Calculated properties

When ZrCoGe (No. 62) (+1% (001) biaxial strain, out-of-plane dimension fixed) is calculated with PBEsol, the electronic density of states near the Fermi level (within about 0.4 eV) is 0.731 states/eV per atom, the E_strained − E_unstrained is 3.557 meV per atom and the mean biaxial stress (tension positive) is 3.635 GPa.
We ran r²SCAN on BaMgAu2Zn (No. 22) (chemically ordered, I-4m2) and found that its volume is 24 A^3/atom.
When PtGeTe (No. 29) is calculated with HLE17, the calculated band gap Eg is 0.0 eV.
When RhLi7 (No. 225) is calculated with PBEsol (remark: doubtful), the volume is 15 A^3/atom.
We ran r2SCAN+rVV10 on orthorhombic FeSi2 and found that its volume is 12 A^3/atom. As measured, FeSi2 (Cmce) has a volume of 12.54 Å³/atom (diffraction).
We ran PBEsol on IrSb (No. 186) and found that its volume is 24 A^3/atom.
We ran r²SCAN on SrCaIrGaO6 (No. 8) (under uniaxial strain of +1% in the [001] direction) (remark: doubtful: two programs disagree under PBEsol) and found that its electronic density of states near the Fermi level (within about 0.2 eV) is 0.350 states/eV per atom and its spin polarization near the Fermi level is -97.59 %.
When AgGe2Te3 (No. 12) (chemically ordered, Immm) is calculated with PBEsol, the electronic density of states near the Fermi level (within about 0.4 eV) is 0.403 states/eV per atom.
We ran HSE06 on AuAgCl6 (No. 149) (under an applied pressure of 0.5 GPa) and found that its volume is 24 A^3/atom.
We ran HSE06 on NbW4Co5 (No. 123) (remark: doubtful: the cells may be in different spin or electronic states, so their differences needn't come from the stated change) and found that its formation energy per atom is 0.7 eV atom⁻¹.
When Ti4AuAl3 (No. 123) (at the lattice parameters of Ti4AuIn3) is calculated with HSE06, the electronic density of states near the Fermi level (within about 0.2 eV) is 0.725 states/eV per atom.
We ran HSE06 on CuAuAl2Se4 (No. 82) (under an applied pressure of 1 GPa) and found that its a-axis length is 5.728 Å, its length of lattice vector c is 11.07 Å, its mass density is 5.764 g/cm^3, its avg. NN distance rNN is 2.422 Å, its minimum first-shell distance around Au is 2.592 Å and its distance from gold to the furthest atom in its first coordination sphere is 2.592 Å.